Calculated properties

Calculations on PdGaF7 in P21/c with r2SCAN+rVV10 yield a bulk elastic modulus of 38 GPa. With r²SCAN, we obtain for Ni₃₄PdPt₄AuSnGe₃₈B in Cm a shear modulus μ of 65 GPa and a Young modulus of 170 GPa. Calculations on intermetallic TiW₃ in Immm with r²SCAN yield a cell volume per atom of 15.8 A^3/atom. Calculations on Mg4ZnO5 in R-3m with HSE06 yield an E_f of -2.52 eV atom⁻¹. Calculations on the beryllium hafnium nitride Be₂HfN₂ in P6₃/mmc with r²SCAN yield a shear modulus μ of 201 GPa and a Young modulus of 472 GPa. With r2SCAN+rVV10, we obtain for the zirconium niobium telluride Zr₂NbTe₂ in I4/mmm a bulk elastic modulus of 56 GPa. Calculations on Sr₃La₂Te₂O₁₂ in P2₁/c with HSE06 yield a theoretical E_g (direct) of 5.25 eV. With r²SCAN, we obtain for In2WO6 in P212121 a cell volume per atom of 12.3 A^3/atom. With RPBE, we obtain for the (001) surface of K2SrAl4Si4 in I4/mmm a DFT (RPBE) adsorption energy for H* of 0.55 eV. Calculations on the (1 0 0) face of lithium chromium molybdenum oxide LiCr₂Mo₃O₁₂ in P1̄ with the study of adsorption in HSE06+D4 (starting from r2SCAN's structures) yield an energy of adsorption of OH from the D4-corrected HSE06 hybrid functional of 0.01 eV. Calculations on the (0 0 1) face of palladium boride Pd₆B in C2/c with r2SCAN+rVV10 yield an E_surf of 1.76 J/m2. Calculations on intermetallic FeSn₃ in Cmce with r²SCAN yield a mass density of 7.49 g cm⁻³, an energy above the convex hull of competing phases of 160 meV/atom, a cohesive energy per atom of 3.45 eV atom⁻¹ and an electronic DOS g(E_F) of 0.41 per eV per atom. Calculations on the erbium palladium antimonide ErPdSb in F4̄3m with r²SCAN yield a mass density of 9.49 g cm⁻³ and an energy above the convex hull of competing phases of -165 meV/atom. When Ca3WO6 (P21/c) is measured, the band gap is 3.6 eV (powder, diffuse reflectance). With HSE06, we obtain for the calcium tungsten oxide Ca₃WO₆ in R3 a theoretical energy gap of 5.10 eV. With r²SCAN, we obtain for HgGeSiO5 in C2/c a mass density of 7.07 g cm⁻³, an energy above the convex hull of competing phases of 42 meV/atom and a cohesive energy per atom of 4.78 eV atom⁻¹. Calculations on Li₁₀ZnGeSi₄Te₄Se₁₂ in C2 with derived from HSE06, and from the study of doping limits (r2SCAN+rVV10, against HSE06's band edges) yield an energy span from the hole-doping limit to the electron-doping limit of 0.48 eV.